Calculations on TeMoO6 (P4mm) with PBE (remark: doubtful: the gap is so narrow that the bands may be inverted) yield an orientationally averaged effective hole mass (harmonic average) of 1.536 m0.
With SevenNet-0 (machine-learned potential), we obtain for Cu2GaAlO4 (P-3m1) a B_0 of 164 GPa.
Calculations on SnPtSe4 (P-3m1) with PBE yield an electronic density of states near the Fermi level (within about 0.4 eV) of 0.183 states/eV per atom.
With PBE, we obtain for Pt2In3Sn (R3m) a V/N of 22.8 Å³/atom.
With PBE+D3, we obtain for ordered Mg0.5Zn0.5F2 (I41/amd) (under an applied pressure of 2.5 GPa) a calculated energy band gap of 4.74 eV.
Experimentally, Ga0.8Al0.2As (alloy, F-43m) has a band gap of 1.7 eV (film, host layers of quantum well solar cell). With HSE06@PBE, we obtain for ordered Ga0.8Al0.2As (I-4) a calculated minimum direct band gap of 1.541 eV.
Calculations on Ag2IBr (P4/mmm) with PBE yield a formation energy from the elements of -0.08 eV per atom.
With PBE, we obtain for AuCuCd2Pb2 (F222) (remark: doubtful) an electronic density of states near the Fermi level (within about 0.2 eV) of 0.349 states/eV per atom.
Experiment gives Mo (Im-3m) a volume of 15.59 Å³/atom (diffraction). Calculations on Mo with PBE yield a V/N of 15.8 Å³/atom.
Calculations on Cd5HgS6 (P3m1) with PBEsol yield a lattice parameter a of 4.130 angstrom, a unit cell dimension c of 20.16 angstrom, a ρ of 5.326 g/cm³ and a mean nearest-neighbor separation of 2.524 angstrom.
With PBE, we obtain for δ-MoN (P63mc) an electronic density of states near the Fermi level (within about 0.4 eV) of 0.408 states/eV per atom.
In the lab, GeSe (Pnma) shows a volume of 22.91 Å³/atom (diffraction). Calculations on cubic GeSe with r²SCAN yield a V/N of 22.1 Å³/atom.
When unstrained SiO2 (P6222) is measured, the volume is 13.23 Å³/atom (diffraction). With PET-OMat-S+D3(BJ) (machine-learned potential), we obtain for SiO2 (P6222) (-3% (0001) biaxial strain) a V/N of 13.5 Å³/atom.
Calculations on CaRu2HfO6 (R32) with SCAN yield an electronic density of states near the Fermi level (within about 0.2 eV) of 0.843 states/eV per atom and a maximum site-projected spin moment of 0.000 μ_B.
With r²SCAN, we obtain for ordered In0.5Ga0.5Se (I222) (+1.5% (001) biaxial strain) a calculated energy band gap of 0.31 eV.
Calculations on ordered In2S1.5Te1.5 (C2/m) with PBE+D3(BJ) yield an electronic density of states near the Fermi level (within about 0.2 eV) of 0.175 states/eV per atom.
With MACE-MPA-0 (machine-learned potential), we obtain for tetragonal SrRuO3 (I4/mcm) (-1% (001) biaxial strain) a strain energy of 1.364 meV per atom and a ⟨σ_∥⟩ (tension positive) of -1.763 GPa.
Calculations on TiPt2Se6 (P-3m1) with PBE+D3(BJ) yield a lattice parameter a of 3.688 angstrom, a unit cell dimension c of 15.66 angstrom, a ρ of 8.210 g/cm³, a mean nearest-neighbor separation of 2.534 angstrom, a smallest first-neighbour distance of titanium of 2.589 angstrom and a maximum first-shell bond length around titanium of 2.589 angstrom.
Calculations on Sc5Al2N7 (R-3m) with PBE (remark: doubtful: the gap is so narrow that the bands may be inverted) yield an orientationally averaged effective hole mass (harmonic average) of 0.418 m0.
With PET-MAD-S 1.6 (machine-learned potential), we obtain for V2NbN3 (P-6m2) a formation energy from the elements of -1.33 eV per atom.
With PBEsol, we obtain for Ta3N5 (Cmcm) an electron band mass of 0.38 m0.
Calculations on SrNiMn2O6 (C2/m) with PBE+U yield a formation energy from the elements of -1.96 eV per atom.
With MACE-MPA-0 (machine-learned potential), we obtain for AuCoSe2 (R3m) a lowest optical phonon frequency at Γ (imaginary shown as negative) of 32.03 cm⁻¹.
With r²SCAN, we obtain for NbTiAl10 (P312) (remark: doubtful: it includes the strain energy of another functional's geometry) a formation energy from the elements of -0.21 eV per atom.
With PBE, we obtain for ordered Hf0.5Ti0.5B (R-3m) a lowest optical phonon frequency at Γ (imaginary shown as negative) of 209.0 cm⁻¹.
Calculations on HfZrNbN3 (I4mm) ((110) plane strained biaxially by +2%, remaining dimensions unchanged) with LDA yield a calculated energy band gap of 0.00 eV.
Calculations on V7Cr2Ni6 (P2/m) with PBE yield a formation energy from the elements of -0.14 eV per atom.
Calculations on NbP (I41md) with WC yield a V/N of 15.7 Å³/atom.
With MACE-MPA-0 (machine-learned potential), we obtain for AgHg2InSe4 (Cm) (remark: without LO-TO splitting) a highest-frequency Γ mode without LO–TO splitting of 192 cm⁻¹.
With PET-MAD-S 1.6 (machine-learned potential), we obtain for ordered AlP0.5As0.5 (R3m) a formation energy from the elements of -0.67 eV per atom.
With PET-MAD-S 1.6 (machine-learned potential), we obtain for ordered Sn0.5Ge0.5Te (C2/m) (+0.75% (100) biaxial strain) a V/N of 30.0 Å³/atom.
With r²SCAN, we obtain for La4Rh3 (I-43d) (+0.5% biaxial strain in the (110) plane) an electronic density of states near the Fermi level (within about 0.4 eV) of 0.550 states/eV per atom, a strain energy of 0.269 meV per atom and a ⟨σ_∥⟩ (tension positive) of 0.379 GPa.